Computed values

Formula, Space group, Case, lab value, Method, Volume [Å³ per atom]
ZnCd₄S₂Te₃, #160, -, -, PBE0, 29.8
Ti₄Sc₄Si₃Ge, #107, -, -, DFT-PBEsol, 17.7
SnSiGe₂, #156, at 1.5 GPa, -, GFN1-xTB (tight binding), 25.0
AlGa₂P₂As, #119, at 3 GPa, -, DFT-PBEsol, 20.3
stannite ZnCu₂GeTe₄, -, -, -, PET-OMat-S+D3(BJ) (machine-learned potential), 26.7
rocksalt CsF, #225, -, volume 27.11 Å³/atom (diffraction), DFT-PBEsol, 26.5
CdZnZrLu, #139, -, -, MS-PBEl, 21.3
Al4TeSeS2, R3m, -, -, rVV10, 25.5
SnCeO₄, #123, -, -, PBEsol+D3(BJ), 12.0
BaAlGaSe4, Ama2, -, -, MACE-MPA-0 (machine-learned potential), 30.0
HgBeS₂, #8, -, -, hybrid DFT (HSE06), 19.2
cubic Fe₃O₄, -, at 20 GPa, "Fe3O4 (Fd-3m) at ambient pressure: volume 10.51 Å³/atom (14 K, diffraction)", CHGNet 0.3.0 (machine-learned potential), 10.1
AlHg₃La, #107, +0.5% biaxial strain in the (001) plane, -, HSEsol, 23.5
SrZn2F6, C2/m, -2.4% biaxial strain in the (001) plane, -, DFT (r2SCAN), 14.3
Ru₅Ti, #189, -, -, hybrid DFT (HSE06), 13.6
ZnMg₂O₃, #71, +0.8% uniaxial strain along [001], -, DFT-PBEsol, 9.5
PdAlO2, P63/mmc, -, -, SevenNet-l3i5 (machine-learned potential), 10.8
InMgBr₂Cl, #123, -, -, MACE-MPA-0 (machine-learned potential), 28.6
In₄N₃P, #215, -, -, AM05, 18.1
half-Heusler HfPtGe, F-43m, at 5 GPa, -, SCAN, 18.2
Ge₅SSe₃Te, #160, at 3 GPa, -, HSEsol+SOC, 21.2
Nb2Al, Fmmm, -, -, N12, 16.9
AlMo₂, #63, -, -, r2SCAN+D3(BJ), 15.2
GaBP₂, #115, +1% uniaxial strain along [001], -, PET-OMAD-S (machine-learned potential), 15.5
ZnIrNb, #63, -, -, BEEF-vdW, 16.2
Si₅C, #187, -2% uniaxial strain along [1-100], -, HSEsol, 16.2
YAgTe2, P212121, -, -, hybrid DFT (HSE06), 30.0
AlIn₂NSb₂, #156, at 2 GPa, -, HSE12s, 24.8
Ga₃In₂N₅, #44, -, -, DFT-PBEsol, 12.9
YRu2SiP, I4mm, -, -, HISS, 15.6
TaNb2Mo5, I4/mmm, -1.5% biaxial strain in the (001) plane, -, r2SCAN+SOC, 16.1
Pd₃InCdSi, #160, -, -, DFT-PBEsol, 16.3